Measurements on Ir (Fm-3m) find a density of 22420 kg/m³ (at STP) and a = 3.831 Å (fcc). Within PBE, Ir is found to have a density ρ of 21.98 g cm⁻³, a nearest-neighbor distance averaged over all atoms of 2.739 Å, a lattice parameter a of 3.873 Å and an average Ir-site bond length (12 nearest neighbors) of 2.739 Å.

Within LAK, Ag₂Sr₂CTe (space group P6̄m2) (remark: doubtful: it includes the strain energy of another functional's geometry) is found to have an enthalpy of formation of 0.07 eV/atom.

Ni6GaAl (space group P4/mmm) was studied in PET-OMat-S (machine-learned potential), where its cell volume per atom equals 11.3 A^3/atom.

MgBrI (space group P3m1) (-1.6% strain applied along the [112̄0] axis) was studied in PBE+D3(BJ), where its mean transverse strain ε_trans equals 0.376 %.

Within PBE, Al₃Pt₂ (space group P3̄m1) is found to have a calculated VBM–CBM gap of 0.00 eV.

GeSi₅N₈ (space group Pm) (+2% (001) biaxial strain) was studied in GFN1-xTB (tight binding), where its calculated lowest direct bandgap equals 3.889 eV.

In experiments on unstrained MoTe2 (2H, P63/mmc), the band gap is 0.88 eV (300 K, infrared measurement at ambient conditions). Within r²SCAN+rVV10, 2H-MoTe2 (space group P63/mmc) (+1% uniaxial strain along [11-20]) is found to have a calculated VBM–CBM gap of 0.84 eV.

Within SevenNet-0 (machine-learned potential), ZnHgSe₂ (space group P3m1) (using the HgZnS₂ cell parameters) is found to have a lowest q = 0 optical phonon frequency ν_opt (minus sign if imaginary) of 23.32 cm⁻¹.

Experiment gives unstrained TiB2 (P6/mmm) a band gap of 0 eV (a metal, no gap). AlB2-type TiB₂ (space group P6/mmm) (+3.38% [0001]/[11̄00] shear strain) was studied in PBEsol, where its calculated VBM–CBM gap equals 0.00 eV.

Within PBEsol, FePtSb (space group P-62m) (at 6 GPa) is found to have a DOS near EF (about ±0.2 eV) of 1.227 states/eV per atom, a near-EF spin polarization of -57.25 % and a largest atomic spin magnetic moment of 2.354 Bohr magnetons.

Within MACE-MPA-0 (machine-learned potential), Co₄AlTa (space group F4̄3m) is found to have a bulk modulus K of 218 GPa.

AlGa₄In₃As₈ (space group Pm) was studied in PBE, where its cell volume per atom equals 25.9 A^3/atom.